Formula	Space group	System	Method	Result	expt.
Mg6SeS5	C2/m	-	r2SCAN	heat of formation -1.63 eV per atom	-
Ni2GeSi	P21/m	(111) surface, no spin	r2SCAN+rVV10	surface formation energy 1.84 J m⁻²	-
MgAlBO4	Pnma	-	DD-RSH-CAM	calculated E_gap 10.56 eV	-
spinel CdAl2O4	Fd-3m	-	r2SCAN+rVV10	theoretical density 5.24 g cm⁻³; energy above the convex hull of competing phases 37 meV/atom; cohesive energy per atom 5.63 eV per atom	-
HfV3O9	Cc	-	r2SCAN+U	calculated Eg (direct) 1.98 eV; calculated electronic band gap Eg with SOC included 1.97 eV	-
bcc Ta	-	compare: structure	RPBE	V0 (RPBE) 18.61 Å3/atom; energy of formation E_f at the RPBE level 0.000 eV per atom	volume = 18.06 Å³/atom (diffraction)
dolomite-type MgSn(BO3)2	-	-	r2SCAN+U	ΔE for the lowest-energy site swap of two unlike atoms 1.79 eV	-
Sc4C5	Pbam	-	r2SCAN	surface energy for the energetically favored orientation and termination 1.15 J m⁻²; WF of the most easily formed facet in its most stable termination 2.90 eV	-
MgZn3Se4	I-42m	Ag substituting for Mg (Ag_{Mg})	r2SCAN, against HSE06's band edges	acceptor CTL w.r.t. VBM 0.86 eV; energy separation between the deepest defect level and the nearest band edge 0.86 eV	-
Hf2ZrGe2	P4/mbm	pair: Hf Zr	PET-MAD, in a cluster expansion on structures that the potential relaxed and DFT didn't	chemical ordering energy from a cluster expansion fitted to a machine-learning potential -23 meV/atom	-
CaHfIr2	P4/mmm	-	r2SCAN	theoretical density 13.54 g cm⁻³; energy above the convex hull of competing phases -2 meV/atom; cohesive energy per atom 6.47 eV per atom; D(EF) 0.29 per eV per atom	-
C40 TaSi2	-	-	r2SCAN	ΔE for the lowest-energy site swap of two unlike atoms 4.89 eV	-
Ga4GeSb2Te	I-42m	-	HSE06	calculated Eg (direct) 0.82 eV; calculated electronic band gap Eg with SOC included 0.59 eV	-
Ca3AuN	Pm-3m	-	r2SCAN	net spin moment 0.00 μ_B/atom	-
CoAsS	Pca21	-	r2SCAN	net spin moment 0.00 μ_B/atom	-
BaCa7Ge16O40	C2	-	HSE06	net spin moment 0.00 μ_B/atom	-
Cd2Ge2AsP3	C2	-	HSE06	calculated Eg (direct) 1.43 eV; calculated electronic band gap Eg with SOC included 1.41 eV	-
Mg2Zn	Cmcm	-	r2SCAN	net spin moment 0.00 μ_B/atom	-
Li2ZnCl4	Fd-3m	-	DD-r2SCANH with spin-orbit coupling	calculated E_gap 7.61 eV	-
(100)-oriented Na3Sn surface	I4/mmm	-	r2SCAN	E_vac − EF 2.84 eV	-
MgNb2O6	P21/c	-	r2SCAN	heat of formation -2.91 eV per atom	MgNb2O6 (Pbcn): formation enthalpy = -2576 kJ/mol (powder, DSC heat of reaction of MgO with Nb2O5)
CeNi3Zn2	P6/mmm	neutral Zn vacancy	r2SCAN	change in total supercell magnetisation on introducing a vacancy 1.79 μB	-
(11-1)-oriented MgZn3O4 surface	Cm	-	r2SCAN	surface formation energy 1.21 J m⁻²	-
(110)-oriented Pd13B2 surface	P-1	-	r2SCAN	E_vac − EF 4.53 eV	-